DFT results

## sulfuric anhydride (SO3) (P2_1/c, monoclinic), +3% equibiaxial strain in (001)
HSE06+D3(BJ) results
calculated smallest direct gap: 7.467 eV
median optical transition energy: 13.09 eV

## Al2NAs (Pmma), on the lattice of Al2NP
HSE06+D3 results
calculated smallest direct gap: 0.762 eV

## In3Ga2As3Sb2 (Imm2, orthorhombic)
HSE results
calculated smallest direct gap: 0.198 eV

## Si7Ge2Sn5 (R3m, rhombohedral), at 4 GPa
HSE results
calculated smallest direct gap: 0.538 eV

## Zr2Pt2Se7Te (P3m1), +3.6% shear strain between [1-100] and [11-20]
GFN1-xTB (tight binding) results
remark: doubtful: the gap is so narrow that the bands may be crossed or inverted
calculated smallest direct gap: 0.077 eV

## Mg6SSeTe4 (P3m1, trigonal), shear strain of +1.12% between the [0001] and [11-20] directions
HSE results
calculated smallest direct gap: 2.651 eV
directionally averaged hole effective mass (harmonic mean): 0.574 m₀
total energy per atom referenced to zero strain: 0.151 meV atom⁻¹
τ: 0.140 GPa

## AuAlSe2 (I-42d)
HSE results
calculated smallest direct gap: 1.101 eV
directionally averaged hole effective mass (harmonic mean): 0.309 m₀

## WMo3Se8 (P-6m2, hexagonal)
rev-vdW-DF2 results
calculated smallest direct gap: 1.311 eV

## Cs3RbOBr2 (Immm)
HSE results
calculated smallest direct gap: 1.746 eV

## CsPbSb (P63mc)
HSE results
remark: doubtful: the step to a band edge, which was taken from another method's bands, may not hold here
calculated smallest direct gap: 0.784 eV

## zinc telluride (ZnTe) (P6_422, hexagonal), -2% equibiaxial strain in (10-10)
r2SCANh results
calculated smallest direct gap: 1.403 eV
experiment: unstrained ZnTe (zinc blende, F-43m): band gap 2.25 eV

## C4H8N3O4As (P1, triclinic), at 0.5 GPa
rVV10 results
calculated smallest direct gap: 3.401 eV

## CuGaO2 (Pna21)
CAM-B3LYP results
calculated smallest direct gap: 4.430 eV
median optical transition energy: 11.71 eV
experiment: band gap 1.47 eV (powder, diffuse reflectance absorption edge)

## Sn3Pb5O8 (Cm)
r²SCAN results
calculated smallest direct gap: 1.994 eV

## K3Rb3H4Cl2 (C2, monoclinic)
HSE results
calculated smallest direct gap: 4.756 eV

## Pb4SnSe5 (R-3m, rhombohedral)
GW (G₀W₀@r2SCAN) results
calculated smallest direct gap: 0.386 eV

## BiNS2F6 (Cmmm, orthorhombic), shear strain of +2.25% between the [100] and [010] directions
revPBE0 results
calculated smallest direct gap: 3.670 eV

## C4H12Sb10S8 (P-1, triclinic), at 2 GPa
HSE06+D3 results
remark: doubtful: the cell isn't fully relaxed
calculated smallest direct gap: 1.571 eV

## chalcopyrite copper aluminium diselenide, +3% (100) biaxial strain, out-of-plane dimension fixed
DD-r2SCANH results
calculated smallest direct gap: 2.045 eV
experiment: unstrained CuAlSe2 (chalcopyrite, I-42d): band gap 2.7 eV (direct)

## BaSi7P10 (P1, triclinic)
r2SCANh results
calculated smallest direct gap: 1.585 eV

## Pb2ZrTiN4 (P4mm, tetragonal)
r2SCANh results
calculated smallest direct gap: 1.298 eV

## SiN2 (Pa-3, cubic), +2.4% equibiaxial strain in (001)
HSE results
calculated smallest direct gap: 7.140 eV
total energy per atom referenced to zero strain: 21.13 meV atom⁻¹
average in-plane normal stress (+ tensile, − compressive): 18.93 GPa

## K4Li2AlGaP4 (I222, orthorhombic), at 6 GPa
HSE results
calculated smallest direct gap: 2.818 eV
directionally averaged hole effective mass (harmonic mean): 0.902 m₀

## Ba2Ca2Sb2Se (I4/mmm, tetragonal)
HSE results
calculated smallest direct gap: 1.140 eV
directionally averaged hole effective mass (harmonic mean): 0.451 m₀